Within OFR2, Cr5Te6Se2 [C2/m, monoclinic] is found to have a calculated electronic band gap of 0.00 eV.
Within LDA, Co4PdPt3 [P4mm, tetragonal] (treated as non-magnetic) is found to have a calculated electronic band gap of 0.00 eV.
In6Te2S [C2/m, monoclinic] was studied in PBEsol, where its calculated electronic band gap equals 0.00 eV.
Within TPSSh, Ga2B2P3Sb [R3m, rhombohedral] (+3% (0001) biaxial strain) is found to have a calculated electronic band gap of 0.90 eV.
K2Ge2H4ICl [Pm, monoclinic] was studied in mTASK, where its calculated electronic band gap equals 3.76 eV.
CoVGe [P42/mmc, tetragonal] was studied in LDA, where its calculated electronic band gap equals 0.00 eV.
Within r²SCAN+SOC, IrFe4Ti [F-43m, cubic] (↑↑↓↓ spin order) is found to have a calculated electronic band gap of 0.00 eV.
NbAu3SeTe3 [R3m, rhombohedral] was studied in DD-RSH-CAM, where its calculated electronic band gap equals 1.53 eV.
Within PBEsol, BaZrP2 [R-3m] is found to have a calculated electronic band gap of 0.00 eV.
Cs2SH2Br4 [I4/mmm] was studied in HSE06, where its calculated electronic band gap equals 1.38 eV.
Within optPBE-vdW, ScV2 [P6/mmm] (+2% biaxial strain in the (0001) plane) is found to have a calculated electronic band gap of 0.00 eV.
Within r2SCAN, NbVCN [C2/m, monoclinic] (at 6 GPa) is found to have a calculated electronic band gap of 0.00 eV.
Ba3As2S8 [P-3m1, trigonal] was studied in HSE06, where its calculated electronic band gap equals 2.31 eV.
Within GW (G0W0 from r²SCAN), HfCdMgO4 [Imma, orthorhombic] (constrained to the MgZnHfO4 lattice) is found to have a calculated electronic band gap of 5.01 eV.
Ge2Si [I4/mmm, tetragonal] (MoSi2-type starting geometry) was studied in r²SCAN-L, where its calculated electronic band gap equals 0.00 eV.
C7H3IN4 [P21, monoclinic] (at 4.5 GPa) was studied in HSE06+D3(BJ), where its calculated electronic band gap equals 2.97 eV.
Within HSE06, InMoO4 [Cmmm, orthorhombic] is found to have a calculated electronic band gap of 1.99 eV.
Within HSE06, PdCuSn4 [P4/mmm] (+0.75% uniaxial strain along [001]) is found to have a calculated electronic band gap of 0.00 eV.
In3Ga2AlP6 [Pm] (+4.5% shear strain between [010] and [100]) was studied in HSE06@PBE, where its calculated electronic band gap equals 1.77 eV.
Within HSE06, Zn4SeTe2S [Cm] (+1.6% uniaxial strain along [001], other dimensions held) is found to have a calculated electronic band gap of 1.76 eV.
Measurements on NbTe4 (P4/mcc) find a band gap of 0 eV (metallic, no gap). niobium tetratelluride [P4/mcc, tetragonal] was studied in BLYP, where its calculated electronic band gap equals 0.00 eV.
Measurements on SnCaN2 (R-3m) find a band gap of 2.3 eV (UV-vis diffuse reflectance). SnCaN2 [Pmmn, orthorhombic] was studied in HSE06, where its calculated electronic band gap equals 1.81 eV.
KPdF3 [Pm-3m] was studied in r2SCAN, where its calculated electronic band gap equals 0.00 eV.
Au6PtMg [I4/mmm, tetragonal] was studied in MS0, where its calculated electronic band gap equals 0.00 eV.
Th3P4-type La3Te4 ([110] axis strained uniaxially by +1%) was studied in PBEsol, where its calculated electronic band gap equals 0.00 eV.
Zn2Mg2S3Te [R3m, rhombohedral] was studied in HSE06, where its calculated electronic band gap equals 1.29 eV.
BiCa8PTe4Br2 [C222, orthorhombic] was studied in MGGAC, where its calculated electronic band gap equals 1.35 eV.
Within HSE06, half-Heusler PtTiGe (-1.2% (110) biaxial strain) is found to have a calculated electronic band gap of 1.59 eV.
Ba2AgAu4Sb3 [P-4m2] (+1.5% uniaxial strain along [110]) was studied in PBEsol, where its calculated electronic band gap equals 0.00 eV.
Within PBEsol, Na4AlGa3O8 [P1] (on the lattice of Cu4AlGa3O8) is found to have a calculated electronic band gap of 3.57 eV.
Fe3HoB2 [P6/mmm, hexagonal] was studied in MGGAC, where its calculated electronic band gap equals 0.00 eV.
Within HSE06, NbBaO3 [P63/mmc, hexagonal] is found to have a calculated electronic band gap of 0.00 eV.